Computed values

formula, space group, system, experimental value, functional, remark, result
indium monotelluride, R3m, -1.2% equibiaxial strain in (0001), -, PBE+D3(BJ), -, strain normal to the (0001) plane 0.920 %
chromium trioxide, Ama2, -, volume = 14.71 Å³/atom (diffraction), PET-OMat-S+D3(BJ) (machine-learned potential), -, volume 15 Å³ per atom
ordered Ga0.75Al0.25As, P3m1, at a pressure of 1 GPa, "Ga0.75Al0.25As (alloy, F-43m): band gap = 1.81 eV (film, 300 K, direct, reflectivity)", r²SCAN+D4, -, computed band gap 0.9 eV
GdGaO3, C2/m, -, -, SevenNet-l3i5 (machine-learned potential), -, shear modulus (Hill average) 45.30 GPa; Young's modulus (Hill average) 121.9 GPa
InAlSb2, P3m1, +2.4% biaxial strain in the (0001) plane, -, WC, -, computed band gap 0.0 eV
Au3CsO2, P-3m1, -, -, DFT (PBEsol), -, volume 25 Å³ per atom
Cd3ZnS4, P-43m, "+1% biaxial strain in the (001) plane, other dimensions held", -, DFT (PBEsol), doubtful, static permittivity 10
L12 Fe3Ge, -, -, "ordered moment = 2.2 μB (for Fe, by magnetisation measurements)", PW91, -, density of states within about 0.2 eV of the Fermi level 0.709 states/eV per atom; mean Fermi velocity 2.481 10⁵ m/s; spin polarisation near the Fermi level -61.76 %; largest spin moment on one atom 2.151 μB
Ge4SSe3, Pm, -, "GeS0.25Se0.75 (alloy, Pnma): band gap = 1.27 eV (nanostructure, diffuse reflectance)", r²SCAN+rVV10, -, computed band gap 1.1 eV
In4Pd3, I4/mmm, -, -, DFT (PBEsol), -, energy of formation -0.4 eV per atom
silica, Fd-3m, at a pressure of 3 GPa, SiO2 (Fd-3m) at ambient pressure: volume = 15.04 Å³/atom (diffraction), Tersoff (force field), -, volume 18 Å³ per atom
Sn3Ge2C9, R3m, at 1.5 GPa, -, rev-vdW-DF2, -, change in volume -1.316 %
2H-gallium phosphide, -, uniaxial [1-100] strain of +0.5%, unstrained GaP (F-43m): hole mass = 0.5 m_e (mean value), TASK, -, hole mass (harmonic mean over directions) 0.315 m_e
Cd3HgS6Zn2, Cm, -, -, LAK, doubtful: it includes the strain energy of another functional's geometry, energy of formation -0.8 eV per atom
K2O2Zn, Immm, -, -, PBEsol+U, -, volume 17 Å³ per atom
B3NP2, P3m1, -, -, PET-OMAD-S (machine-learned potential), -, lowest optical phonon at the zone centre (negative if imaginary) 133.8 cm⁻¹
zinc-blende aluminum phosphide, F-43m, -, -, r2SCAN meta-GGA, -, volume 21 Å³ per atom
ordered TiGe0.25Si0.75, R3, -, -, vdW-DF-C09, -, volume 15 Å³ per atom
Y2HfGeO7, Cm, -, -, HSE06@PBE, -, computed band gap 6.1 eV
InGaS2, R3m, -, -, PBE+D4, -, volume 24 Å³ per atom
Ta2SSe3, Pm, -, -, PBE+D3(BJ), -, lattice constant a 5.889 Å; lattice constant b 3.388 Å; lattice constant c 6.499 Å; density 8.458 g/cm³; mean distance to the nearest neighbour 2.526 Å
AsI2PbSc, P-6m2, -, -, r²SCAN+rVV10, doubtful, hole mass (harmonic mean over directions) 1.321 m_e
BCFe, P63mc, +0.5% equibiaxial strain in (11-20), -, DFT (PBE), -, lattice constant a 2.732 Å; lattice constant c 7.523 Å; density 5.391 g/cm³; mean distance to the nearest neighbour 1.748 Å; shortest distance from Fe to its first shell of neighbours 2.028 Å; longest distance from Fe to its first shell of neighbours 2.349 Å
CdO3PbZn, P4mm, at a pressure of 6 GPa, -, LDA (VWN), -, density of states within about 0.4 eV of the Fermi level 0.078 states/eV per atom
ZrRuN2, R-3m, +3.6% shear strain between [0001] and [1-100], -, BLYP, -, energy relative to the unstrained cell 7.598 meV/atom; shear stress 6.043 GPa
cuprite (cuprous oxide), -, -, volume = 12.96 Å³/atom (diffraction), MACE-MPA-0 (machine-learned potential), -, volume 13 Å³ per atom
lead telluride, -, 2D slab, -, HSE06@PBE, -, ionization potential 4.5 eV
PtS2Se2Sn, P2/m, -, -, MACE-MPA-0+D3(BJ) (machine-learned potential), -, volume 22 Å³ per atom
HoNi10Si2, P4/nmm, -, "a = 8.176, c = 4.657 Å (diffraction)", DFT (PBE), -, lattice constant a 8.151 Å; lattice constant c 4.662 Å
Li2O6PTa, R-3, -, -, HSE06@PBE, -, computed smallest direct gap 5.737 eV
ordered W0.5Mo0.5Se2, Pmma, -, -, r²SCAN+rVV10, doubtful: it includes the strain energy of another functional's geometry, energy of formation -0.7 eV per atom
O6Sr2TiZr, Pmm2, -, -, WC, -, mean electron mass 1.79 electron masses